DFT results

| crystal | space group | case | method | remark | result | observed |
|---|---|---|---|---|---|---|
| Y6ScInN8 | P2/m | - | r²SCAN | - | onset of strong absorption (10 per μm) 1.796 eV; reflectance at 589 nm 28.58 %; refractive index at 589 nm 3.107; extinction coefficient at 589 nm 0.731; refractive index at 193 nm 2.452; extinction coefficient at 193 nm 1.403 | - |
| RbVN2 | Fd-3m | - | GGA-PBEsol | - | volume 17.4 Å³ per atom | - |
| Cd5Hg3S8 | P3m1, no. 156 | 38% unlike-species pairs, P3m1 ordering | PET-OMat-S (machine-learned potential) | - | energy of formation -0.45 eV per atom | - |
| CdPbMg2O4 | Pmm2 | - | r²SCAN | - | median energy of the optical transitions 6.119 eV | - |
| BAl4AsSb4 | Imm2, no. 44 | - | r²SCAN | - | volume 25.9 Å³ per atom | - |
| Fe2CdSi | P4/mmm, no. 123 | - | r2SCAN-L | doubtful | volume 13.2 Å³ per atom | - |
| Ti2CoMg | F-43m, no. 216 | - | BEEF-vdW | doubtful | bulk modulus 92 GPa | - |
| BaTl2Se2O8 | R-3m | - | SevenNet-0 (machine-learned potential) | - | shear modulus (Hill average) 2.64 GPa; Young's modulus (Hill average) 7.41 GPa; elastic constant C11 24.92 GPa; elastic constant C12 23.22 GPa; elastic constant C13 5.13 GPa; elastic constant C33 12.46 GPa | - |
| A15 Ti3Ir | - | - | SevenNet-0 (machine-learned potential) | doubtful: the cell is unstable against strain in DFT | longitudinal speed of sound in a polycrystal 4.949 km/s; transverse speed of sound in a polycrystal 1.861 km/s; elastic Debye temperature 250.6 K | Debye temperature = 239 K (polycrystal, calorimetric, T³ term of the low-temperature heat capacity) |
| Fe2CoAlC | P4/mmm | at 3 GPa | HSE06 | - | calculated band gap 0.00 eV | - |
| GaAl2As3 | P3m1, no. 156 | (0001) biaxial strain, ε = +2.4% | HSE06 | - | calculated smallest direct gap 1.587 eV; hole mass (harmonic mean over directions) 0.214 m_e; energy relative to the unstrained cell 12.94 meV/atom; mean in-plane stress, positive in tension 3.741 GPa | - |
| SrMnSb | P4/nmm, no. 129 | at p = 4.5 GPa | PBEsol+DMFT | - | calculated band gap 0.00 eV | - |